Simulation summary

Q: What does PET-MAD-S 1.6 (machine-learned potential) give for monoclinic Ga<sub>6</sub>SbPTe<sub>4</sub> [C2/m]?
A: The E<sub>f</sub> is -0.2 eV atom⁻¹.

Task: estimate the PET-OMAD-S (machine-learned potential) result for rhombohedral SnCdSeTe [R3m] (remark: doubtful: it includes the strain energy of another functional's geometry).
Answer: E<sub>f</sub> -0.3 eV atom⁻¹

Q: What does PBE+D4 give for tetragonal Rb<sub>3</sub>K<sub>3</sub>Ag<sub>2</sub>O<sub>2</sub> [P-4m2] (remark: doubtful: the gap is so narrow that the bands may be crossed or inverted)?
A: The calculated E<sub>g</sub> (direct) is 0.132 eV.

Q: What does rev-vdW-DF2 give for monoclinic ordered PdSe<sub>1.5</sub>S<sub>0.5</sub> [P2<sub>1</sub>] (-0.75% (001) biaxial strain)?
A: The average in-plane stress (tensile positive) is -0.907 GPa.

Q: What does MACE-MPA-0 (machine-learned potential) give for AlCu2InO4 [C2/m]?
A: The mean atomic volume is 12 Å^3/atom.

Q: What does PET-OMAD-S (machine-learned potential) give for tetragonal tungstia [P4/ncc] (-3% (100) biaxial strain)?
A: The energy relative to the unstrained structure is 17.92 meV atom⁻¹ and the average in-plane stress (tensile positive) is -7.658 GPa.

Q: What does PBE give for cubic cobalt diselenide?
A: The mean atomic volume is 17 Å^3/atom.
Measurements on it find a volume of 16.76 Å³/atom (diffraction).

Q: What does MACE-MPA-0 (machine-learned potential) give for lanthanum dititanate pyrochlore?
A: The E<sub>f</sub> is -3.5 eV atom⁻¹.

Q: What does PBE give for monoclinic NaCrO<sub>2</sub> (sodium chromium oxide) [C2/m]?
A: The mean atomic volume is 10 Å^3/atom.

Task: estimate the rev-vdW-DF2 result for monoclinic In<sub>3</sub>Ga<sub>3</sub>S<sub>2</sub>Se<sub>4</sub> [Cm] (-1% strain applied along the [100] axis).
Answer: mean atomic volume 26 Å^3/atom

Task: estimate the MS2 result for monoclinic Nb<sub>2</sub>Ti<sub>2</sub>CN [Pm].
Answer: mean density of states in a window of roughly ±0.2 eV centred on E<sub>F</sub> 0.457 states/eV per atom

Task: estimate the PBEsol result for monoclinic Mn<sub>3</sub>Co<sub>2</sub>Ni<sub>7</sub> [P2/m] (+0.8% (001) biaxial strain).
Answer: mean density of states in a window of roughly ±0.4 eV centred on E<sub>F</sub> 1.303 states/eV per atom, electron spin polarization in an energy window around E<sub>F</sub> 18.72 %, highest spin magnetic moment among all atomic sites 2.767 μB, energy relative to the unstrained structure 1.871 meV atom⁻¹ and average in-plane stress (tensile positive) 3.313 GPa

Task: estimate the r²SCAN result for tetragonal PtInSn [P4/mmm] (remark: doubtful: it includes the strain energy of another functional's geometry).
Answer: total-energy difference E − E(ordered Pmmn) 9.385 meV atom⁻¹

Task: estimate the CHGNet 0.3.0 (machine-learned potential) result for rhombohedral ordered In<sub>0.2</sub>Ga<sub>0.8</sub>P [R3m] (under 1.5 GPa).
Answer: mean atomic volume 21 Å^3/atom

Q: What does PBE give for D022 vanadium trialuminide?
A: The mean atomic volume is 15 Å^3/atom.

Task: estimate the PBEsol result for alpha-quartz silicon(IV) oxide (-2.4% (0001) biaxial strain).
Answer: m<sub>e</sub>* 0.49 mₑ
In the lab, SiO2 (amorphous) shows an electron mass of 0.5 m_e (film, tunnelling effective mass, thermally grown thin oxide, Fowler-Nordheim tunnelling).

Task: estimate the PBE+U result for rhombohedral GdAg<sub>3</sub>Br<sub>6</sub> [R-3].
Answer: E<sub>f</sub> -1.3 eV atom⁻¹

Task: estimate the GFN1-xTB (tight binding) result for monoclinic In<sub>4</sub>GaScN<sub>6</sub> [Cm] (remark: without LO-TO splitting).
Answer: maximum zone-center phonon frequency (no LO-TO splitting) 565 cm⁻¹

Task: estimate the PBEsol result for monoclinic RuCo<sub>2</sub>Cu [C2/m] (+2.4% strain applied along the [010] axis) (remark: not the ground state).
Answer: magnetic moment 0.6 Bohr magnetons per atom

Task: estimate the PBE result for a freestanding sheet of CdSiS<sub>3</sub>.
Answer: mean density of states in a window of roughly ±0.2 eV centred on E<sub>F</sub> 0.327 states/eV per atom

Task: estimate the SevenNet-0 (machine-learned potential) result for CoPt2NiSi4 [Pm].
Answer: K<sub>0</sub> 170 GPa

Q: What does PBE give for orthorhombic Ho<sub>3</sub>Cr<sub>6</sub>NiC<sub>2</sub> [Ama2]?
A: The mean atomic volume is 15 Å^3/atom.

Task: estimate the GFN1-xTB (tight binding) result for rhombohedral ordered Ga<sub>0.5</sub>Al<sub>0.5</sub>P [R3m] (+3.6% (0001) biaxial strain).
Answer: mean atomic volume 23 Å^3/atom

Task: estimate the r²SCAN result for KLaTiO4 [P4/nmm] (+0.8% biaxial strain in the (001) plane) (remark: doubtful).
Answer: directional harmonic mean hole mass ⟨1/m<sub>h</sub>*⟩⁻¹ 5.663 mₑ

Q: What does PBE give for hexagonal Nd<sub>3</sub>Ni<sub>13</sub>C<sub>2</sub> [P6/mmm]?
A: The E<sub>f</sub> is -0.2 eV atom⁻¹.

Q: What does PET-OMat-S (machine-learned potential) give for monoclinic In<sub>2</sub>GaAlP<sub>4</sub> [Pm]?
A: The E<sub>f</sub> is -0.4 eV atom⁻¹.

Task: estimate the PBE+D3 result for rhombohedral ordered AlAs<sub>0.5</sub>Sb<sub>0.5</sub> [R3m] (-0.8% (0001) biaxial strain).
Answer: mean atomic volume 26 Å^3/atom

Q: What does r²SCAN give for LuAu2In [Fm-3m] (-3% biaxial strain in the (001) plane)?
A: The mean atomic volume is 20 Å^3/atom.
Experimentally, unstrained LuAu2In (Fm-3m) has a volume of 19.84 Å³/atom (diffraction).

Q: What does HSE06@PBE give for a free-standing 2D crystal of GeBiSbTe4?
A: The EA is 4.0 eV.

Task: estimate the WC result for rhombohedral Ti<sub>7</sub>NbC<sub>4</sub> [R3m] (+2.4% (10-10) biaxial strain).
Answer: mean density of states in a window of roughly ±0.4 eV centred on E<sub>F</sub> 0.577 states/eV per atom

Q: What does r²SCAN give for bct elemental tin [I4/mmm]?
A: The second-order elastic constant C<sub>13</sub> is 49.58 GPa, the second-order elastic constant C<sub>33</sub> is 47.26 GPa, the second-order elastic constant C<sub>44</sub> is 18.42 GPa, the Voigt-Reuss-Hill Poisson ratio ν<sub>VRH</sub> is 0.442, the longitudinal sound velocity v<sub>l</sub> (polycrystalline) is 2.791 km/s and the polycrystalline shear wave velocity is 0.900 km/s.
Experiment gives Sn (I41/amd) a longitudinal speed of sound of 3.32 km/s (298 K) and a transverse speed of sound of 1.7 km/s (approximate). Experiment gives Sn (tetragonal, I41/amd) a Poisson's ratio of 0.33 (298 K).

Q: What does HSE06 give for tetragonal PbZrO<sub>3</sub> (lead(II) zirconate) [I4/mcm]?
A: The calculated bandgap energy is 3.2 eV.